## wolframite-type ZnWO$_4$
rev-vdW-DF2 results
volume: 11 Å³/atom
expt.: volume = 11.07 Å³/atom (293 K, diffraction)